DFT results

SnNBr, two-dimensional (2D) nanosheet by WC => calculated minimum vertical band gap 1.409 eV
InGa6AlN8 in Pm by HSE06@PBE => calculated minimum vertical band gap 2.723 eV
Ga2AlN3 in I-4m2, +4.5% [100]/[001] shear strain by DFT-PBE => calculated minimum vertical band gap 2.333 eV; vs lab value: Ga2AlN3 (alloy, P63mc): band gap 4.09 eV (film, photoluminescence peak)
Mo2S3Te in Pmn21 by HSE06@PBE => calculated minimum vertical band gap 1.076 eV